Computed values

We ran HISS on a Ba1 Cr1 S2(100) slab in #129 (9.1 Å slab) and found that its maximum atom-resolved spin moment is 3.514 Bohr magnetons.

When ordered Sc0.2In0.6Al0.2N in #44 is calculated with HSE03, the theoretical E_gap is 1.32 eV.

When the neutral point defect V_Ag (site 2 of 4) in Ag5 Cu3 in #115 (supercell of 32 atoms, under copper-rich conditions) is calculated with SevenNet-0 (machine-learned potential), the ΔEf is 0.75 eV.

We ran PBEsol on Pb substituting for Sb in La4SbSe3 in I4/mmm (1 in 5) and found that its electronic density of states near the Fermi level (within about 0.4 eV) is 0.550 states/eV per atom.

We ran r²SCAN on Ag1 Ca1 Se4 Sr1 Y1 in #10 and found that its E_form is -1.85 eV atom⁻¹.

We ran PBEsol on a hexagonal C40 TiSi2(0001) slab (8.7 Å slab) and found that its workfunction is 3.90 eV. Experiment gives TiSi2 (Fddd) a work function of 3.95 eV.

We ran HSE06 on Cd substituting for Ga (site 1 of 4) in Ga6P5Sb in Cm (1 in 18) and found that its theoretical largest eigenvalue gap in the neighborhood of the Fermi level is 1.035 eV and its theoretical energy gap between occupied and unoccupied states is 0.000 eV.

We ran vdW-DF3-opt2 on a P1 Pd2(111) slab in #225 (9.8 Å slab) and found that its theoretical E_gap is 0.00 eV.

When a Co1 Ta1(010) slab in #63 (12.4 Å slab) is calculated with HISS (remark: doubtful: it includes the strain energy of another functional's geometry), the E_surf is 3.19 J/m^2.

When the point defect In_Zn in Cd1 Ge1 O4 Zn1 in #74 (substituted fraction x = 1/4) is calculated with OFR2, the theoretical largest eigenvalue gap in the neighborhood of the Fermi level is 0.493 eV and the theoretical energy gap between occupied and unoccupied states is 0.000 eV.

We ran r²SCAN on ordered In0.5Ga0.125Al0.375P in #6 and found that its a-axis lattice constant is 6.960 angstrom, its unit-cell edge length b is 4.021 angstrom and its c-axis length is 13.37 angstrom.

We ran HSE06 on the neutral point defect Ag_Hf in Ag3 Hf1 S4 in #215 (periodic cell with 32 atoms) and found that its electronic density of states near the Fermi level (within about 0.4 eV) is 0.591 states/eV per atom.

When Co1 P2 U1 in #129 is calculated with PBEsol+SOC, the total magnetic moment per atom is 0.30 μ_B/atom.

We ran LDA on a Mg1 S3 Sr2(10-10) slab in #164 (7.0 Å slab) and found that its electron affinity (EA) is 2.60 eV.

We ran PBEsol on the (001) surface of PbTe2 in Pnnm (7.1 Å film) and found that its workfunction is 4.39 eV.

When Ta3MnRu2 in P4/mmm is calculated with r²SCAN, the electronic density of states near the Fermi level (within about 0.4 eV) is 0.701 states/eV per atom.

When K1 Te2 Tl1 in #140 is calculated with vdW-DF3-opt1, the E_form is -0.56 eV atom⁻¹.

When orthorhombic Cr2B is calculated with r²SCAN, the a-axis lattice constant is 4.186 angstrom, the unit-cell edge length b is 7.283 angstrom, the c-axis length is 14.50 angstrom, the D_calc is 6.900 g/cm3, the ⟨dNN⟩ is 2.153 angstrom and the average distance d_avg from B to the 10 nearest atoms is 2.165 angstrom. In experiments on it, a = 4.261, b = 7.402, c = 14.704 Å (powder, X-ray diffraction, on the paper's own axes) and the density is 6.53 g/cm³ (orthorhombic, calculated from lattice constants).

We ran r²SCAN on an In2 N1 Zr4(001) slab in #141 (13.8 Å slab) and found that its theoretical E_gap is 0.00 eV.

We ran LDA on the (100) surface of Li2HgSiSe4 in I-42m (5.7 Å film) (remark: doubtful: it includes the strain energy of another functional's geometry) and found that its E_surf is 0.65 J/m^2.

When Ca1 N1 O2 Ta1 in #140 is calculated with r²SCAN, the harmonic average of the effective mass of holes over crystal directions is 0.395 m₀.

We ran SOGGA on the point defect Ti_Ga (site 1 of 2) in Ga2 Mn1 S3 Te1 in #1 (substituted fraction x = 1/10) and found that its theoretical largest eigenvalue gap in the neighborhood of the Fermi level is 0.607 eV and its theoretical energy gap between occupied and unoccupied states is 0.306 eV.

We ran HSE06 on the (110) surface of ScZrRuIr in F-43m (11.4 Å film) and found that its electronic density of states near the Fermi level (within about 0.2 eV) is 0.522 states/eV per atom.

We ran HISS on an ordered Cd0.75Zn0.25S0.75Se0.25(010) slab in #8 (8.1 Å slab) and found that its theoretical minimum vertical band gap is 3.295 eV.